Calculated properties

aluminum arsenide was studied in PET-OMAD-S (machine-learned potential), where its calculated Vickers hardness (empirical relation) equals 5.518 GPa, its longitudinal wave velocity of the polycrystalline aggregate equals 5.607 km/s, its transverse elastic wave velocity in the polycrystal equals 3.145 km/s and its elastic Debye temperature θ$_{D}$ equals 366.9 K. As measured, it has a Knoop hardness of 5 GPa, a longitudinal speed of sound of 5.7 km/s (approximate, derived from GaAs/AlAs superlattice line frequencies with elastic model, along growth axis, Raman folded acoustic phonons) and a Debye temperature of 417 K (cubic, 300 K).
Within GGA-PBEsol, Al4N3P in P-43m is found to have a calculated Vickers hardness (empirical relation) of 12.44 GPa, a longitudinal wave velocity of the polycrystalline aggregate of 9.436 km/s, a transverse elastic wave velocity in the polycrystal of 5.263 km/s and an elastic Debye temperature θ$_{D}$ of 749.2 K.
Within GFN1-xTB (tight binding), B$_{4}$AsP$_{3}$ in Cm, No. 8 is found to have a calculated Vickers hardness (empirical relation) of 20.43 GPa, a longitudinal wave velocity of the polycrystalline aggregate of 9.751 km/s, a transverse elastic wave velocity in the polycrystal of 6.153 km/s and an elastic Debye temperature θ$_{D}$ of 874.2 K.
monoclinic InGaAl4P2Sb4 in Cm, monoclinic was studied in GGA-PBEsol, where its calculated Vickers hardness (empirical relation) equals 4.827 GPa, its longitudinal wave velocity of the polycrystalline aggregate equals 4.836 km/s, its transverse elastic wave velocity in the polycrystal equals 2.706 km/s and its elastic Debye temperature θ$_{D}$ equals 300.1 K.
ordered Si$_{0.5}$Ge$_{0.125}$Sn$_{0.375}$ in P$\bar{4}$3m, No. 215 was studied in PET-OMat-S (machine-learned potential), where its calculated Vickers hardness (empirical relation) equals 5.646 GPa, its longitudinal wave velocity of the polycrystalline aggregate equals 4.989 km/s, its transverse elastic wave velocity in the polycrystal equals 2.964 km/s and its elastic Debye temperature θ$_{D}$ equals 328.2 K.
ordered Sn$_{0.25}$Si$_{0.375}$Ge$_{0.375}$ in Cm, No. 8 was studied in HSE06, where its calculated Vickers hardness (empirical relation) equals 7.523 GPa, its longitudinal wave velocity of the polycrystalline aggregate equals 5.477 km/s, its transverse elastic wave velocity in the polycrystal equals 3.290 km/s and its elastic Debye temperature θ$_{D}$ equals 373.9 K.
Within GGA-PBEsol, Al$_{3}$GaP$_{2}$Sb$_{2}$ in Pm, No. 6 is found to have a calculated Vickers hardness (empirical relation) of 5.385 GPa, a longitudinal wave velocity of the polycrystalline aggregate of 5.435 km/s, a transverse elastic wave velocity in the polycrystal of 3.026 km/s and an elastic Debye temperature θ$_{D}$ of 346.3 K.
Within PET-OMat-S+D3(BJ) (machine-learned potential), InGa3Sb4 in P-43m is found to have a calculated Vickers hardness (empirical relation) of 3.755 GPa, a longitudinal wave velocity of the polycrystalline aggregate of 3.794 km/s, a transverse elastic wave velocity in the polycrystal of 2.115 km/s and an elastic Debye temperature θ$_{D}$ of 224.9 K.
Within GGA-PBEsol, monoclinic Al4GaInN4P2 in Cm is found to have a calculated Vickers hardness (empirical relation) of 8.527 GPa, a longitudinal wave velocity of the polycrystalline aggregate of 7.177 km/s, a transverse elastic wave velocity in the polycrystal of 3.780 km/s and an elastic Debye temperature θ$_{D}$ of 517.5 K.
Within GGA-PBEsol, Ga2AlInN2As2 in Pm is found to have a calculated Vickers hardness (empirical relation) of 8.012 GPa, a longitudinal wave velocity of the polycrystalline aggregate of 5.557 km/s, a transverse elastic wave velocity in the polycrystal of 3.083 km/s and an elastic Debye temperature θ$_{D}$ of 397.1 K.
zinc-blende GaSb in F-43m was studied in GGA-PBEsol, where its calculated Vickers hardness (empirical relation) equals 4.648 GPa, its longitudinal wave velocity of the polycrystalline aggregate equals 4.083 km/s, its transverse elastic wave velocity in the polycrystal equals 2.351 km/s and its elastic Debye temperature θ$_{D}$ equals 254.3 K. In experiments on it, the microindentation hardness is 4.48 GPa, the longitudinal speed of sound is 4.3 km/s, the transverse speed of sound is 2.52 km/s and the Debye temperature is 265 K.
Ga$_{5}$BN$_{6}$ in P3m1, No. 156 was studied in GGA-PBEsol (remark: doubtful: two programs disagree under PBEsol), where its calculated Vickers hardness (empirical relation) equals 6.413 GPa.
GaAl$_{6}$BN$_{8}$ in F$\bar{4}$3m, No. 216 was studied in PET-MAD-S 1.6 (machine-learned potential), where its calculated Vickers hardness (empirical relation) equals 20.38 GPa, its longitudinal wave velocity of the polycrystalline aggregate equals 10.28 km/s, its transverse elastic wave velocity in the polycrystal equals 6.050 km/s and its elastic Debye temperature θ$_{D}$ equals 927.2 K.
Al3BAs2P2 in Fmm2 was studied in GGA-PBEsol, where its calculated Vickers hardness (empirical relation) equals 8.099 GPa, its longitudinal wave velocity of the polycrystalline aggregate equals 7.033 km/s, its transverse elastic wave velocity in the polycrystal equals 4.024 km/s and its elastic Debye temperature θ$_{D}$ equals 498.6 K.
GaB$_{3}$P$_{4}$ in Cm, No. 8 was studied in r²SCAN, where its calculated Vickers hardness (empirical relation) equals 17.97 GPa, its longitudinal wave velocity of the polycrystalline aggregate equals 9.279 km/s, its transverse elastic wave velocity in the polycrystal equals 5.884 km/s and its elastic Debye temperature θ$_{D}$ equals 806.1 K.
ordered Ge$_{2.5}$Si$_{0.5}$N$_{4}$ in F$\bar{4}$3m, No. 216 was studied in PET-OMat-S (machine-learned potential), where its calculated Vickers hardness (empirical relation) equals 25.92 GPa, its longitudinal wave velocity of the polycrystalline aggregate equals 8.639 km/s, its transverse elastic wave velocity in the polycrystal equals 5.341 km/s and its elastic Debye temperature θ$_{D}$ equals 816.2 K.